First-principles data

When the $\mathrm{Sn_{Ta}}$ defect in Ta$_2$O$_5$ (space group #59) (12.5% Sn) is calculated with DD-RSH-CAM, the computed widest gap near the Fermi level is 3.235 eV, the computed gap between filled and empty levels is 0.000 eV and the largest spin moment on one atom is 0.094 μB. In experiments on undoped Ta2O5 (phase not stated), the band gap is 4.0 eV. When the $\mathrm{Re_{Pt}}$ defect in Cu3Au-type PtNi$_3$ (1 in 8) is calculated with r²SCAN+rVV10, the substitution energy is 1.27 eV. We ran DFT (PBEsol) on VPd$_5$Au$_2$ (space group #139) and found that its density of states within about 0.2 eV of the Fermi level is 0.790 states/eV per atom, its shear modulus (Hill average) is 67.56 GPa, its Young's modulus (Hill average) is 182.3 GPa, its elastic constant C11 is 269.0 GPa, its elastic constant C12 is 165.3 GPa and its elastic constant C13 is 173.2 GPa. When the $\mathrm{N_{O}}$ defect (6-fold site) in Na$_2$MgIrO$_4$ (space group #10) (12.5% N) is calculated with hybrid DFT (HSE06), the net spin moment of the cell is 3 μB and the largest spin moment on one atom is 0.759 μB. When LaRh$_6$Si$_3$Sb (space group #187) is calculated with HISS, the density of states within about 0.4 eV of the Fermi level is 0.279 states/eV per atom. When Zr3W3N4 (space group C2) is calculated with DFT (r2SCAN), the shortest distance between two atoms is 2.083 Å. We ran vdW-DF3-opt1 on zinc-blende CdSe (space group F-43m) and found that its mean electron effective mass is 0.04 electron masses. Experiment gives CdSe (F-43m) an electron mass of 0.119 m_e (film, doped, 10.5 nm, 4.2 K, cyclotron resonance). We ran DFT (PBEsol) on Nb2Mo7W5 (space group Pm) and found that its density of states within about 0.4 eV of the Fermi level is 0.499 states/eV per atom and its energy of mixing from NbMo6 and NbW6 in the R-3m structure is -4.217 meV/atom. When TiAlN$_2$ (space group #122) is calculated with hybrid DFT (HSE06), the density of states within about 0.4 eV of the Fermi level is 0.381 states/eV per atom. We ran DFT (r2SCAN) on the $\mathrm{Nb_{Pd}}$ (q = 0) defect (site 2 of 4) in Hf$_2$NbPd$_9$ (space group #123) (24-atom cell) and found that its density of states within about 0.4 eV of the Fermi level is 0.573 states/eV per atom. We ran PBEsol+SOC on the $\mathrm{N_{S}}$ defect (site 2 of 3) in gamma-Li$_3$PS$_4$ (1 in 16) and found that its net spin moment of the cell is 0.999 μB, its largest spin moment on one atom is 0.379 μB and its largest orbital moment on one atom, in size is 0.004 μB. We ran DFT-LDA on Rb$_2$OsO$_2$F$_4$ (space group #12) and found that its volume is 14.7 Å³ per atom. We ran hybrid DFT (HSE06) on S substituting for O in CuAl2O4 (space group Fd-3m) (1 in 16) (remark: doubtful) and found that its net spin moment of the cell is 2 μB and its largest spin moment on one atom is 0.836 μB. When the $\mathrm{V_{Al}}$ (q = 0) defect (next to 6 Al, 7 Cu and 1 Ti) in TiCu$_7$Al$_5$ (space group #5) (26-atom cell) is calculated with DFT (r2SCAN), the mean outward shift of the defect site's first shell of neighbours is 0.002 Å and the largest shift of a host atom is 0.188 Å. We ran HSEsol on the (10-11) surface of Ti2Se3 (space group R-3c) (7.8 Å film) and found that its computed band gap is 0.57 eV. When NbW$_5$CN$_5$ (space group #6) is calculated with DFT (r2SCAN), the mean distance from W to its 6 nearest neighbours is 2.191 Å. We ran hybrid DFT (HSE06) on Ge$_8$Ru$_2$AsP$_7$ (space group #1) (middle pair) (remark: doubtful: the reference from which the result counts may be unsound) and found that its interaction energy of the pair (negative for attraction) is 0.021 eV. We ran DFT (r2SCAN) on HfCoSi (space group I4/mmm) and found that its computed band gap is 0.00 eV. We ran hybrid DFT (HSE06) on a (010)-oriented surface of CsHgFCl$_2$ (space group #11) (9.0 Å film) (remark: doubtful: the cells may differ in a second way, such as a distortion that only some of them made, so their differences needn't come from the stated change) and found that its ionization potential is 6.90 eV. We ran DFT (PBEsol) on the $\mathrm{Sb_{Se}}$ defect (next to 2 Hf and 1 V) in a sheet of HfVS$_2$Se$_2$ (1 in 12) and found that its density of states within about 0.4 eV of the Fermi level is 0.477 states/eV per atom, its spin polarisation near the Fermi level is 63.56 %, its net spin moment of the cell is 8.994 μB and its largest spin moment on one atom is 1.397 μB. We ran r²SCAN+D4 on the $\mathrm{C_{N}}$ defect (site 4 of 4) in In$_3$AlN$_4$ (space group #7) (1 in 16) and found that its net spin moment of the cell is 1 μB and its largest spin moment on one atom is 0.399 μB. When SrZn$_3$ (space group #166) is calculated with DFT (PBEsol), the density of states within about 0.2 eV of the Fermi level is 0.482 states/eV per atom, the mean Fermi velocity is 6.671 10⁵ m/s, the shear modulus (Hill average) is 24.33 GPa, the Young's modulus (Hill average) is 62.37 GPa, the elastic constant C11 is 118.0 GPa and the elastic constant C12 is 34.08 GPa. We ran r²SCAN+SOC on the $\mathrm{Pb_{Si}}$ defect (next to 4 Ge) in Sn$_3$Ge$_8$Si$_3$ (space group #1) (1 in 6) and found that its density of states within about 0.4 eV of the Fermi level is 0.061 states/eV per atom. We ran DFT-LDA on HfW$_2$RuO$_8$ (space group #35) and found that its density of states within about 0.4 eV of the Fermi level is 0.344 states/eV per atom. When Ag3Sn (space group I4/mmm) is calculated with hybrid DFT (HSE06), the density of states within about 0.2 eV of the Fermi level is 0.247 states/eV per atom and the mean Fermi velocity is 10.56 10⁵ m/s. When a (100)-cut slab of LaNi$_2$SnP (about 11 Å thick (on the ordered crystal's own axes), with Ce for the outermost La) is calculated with DFT (PBEsol), the work function is 4.00 eV. When Ca$_4$NiO$_6$ (space group #167) is calculated with hybrid DFT (HSE06) (remark: doubtful), the computed widest gap near the Fermi level is 3.043 eV. When the $\mathrm{As_{Sb}}$ defect in U$_3$Pd$_3$Sb$_4$ (space group #220) (1 in 16) is calculated with rVV10, the net spin moment of the cell is 24 μB and the largest spin moment on one atom is 1.925 μB. We ran rSCAN on the $\mathrm{Vac_{W}}$ (q = 0) defect (site 3 of 3) in VW$_3$Se$_8$ (space group #25) (24-atom cell) (remark: doubtful: the cells may be in different spin or electronic states, so their differences needn't come from the stated change) and found that its density of states within about 0.4 eV of the Fermi level is 0.469 states/eV per atom. We ran SevenNet-l3i5 (machine-learned potential) on SrAuP (space group #36) and found that its bulk modulus is 36 GPa. When the $\mathrm{V_{Cu}}$ (q = 0) defect (site 1 of 2) in Cu$_3$AlTe$_4$ (space group #121) (32-atom cell) is calculated with r²SCAN+SOC, the density of states within about 0.4 eV of the Fermi level is 0.582 states/eV per atom. We ran hybrid DFT (HSE06) on the $\mathrm{Ir_{Pt}}$ defect in LaPt$_2$PdSi$_2$ (space group #12) (1 in 8) and found that its substitution energy is -0.02 eV.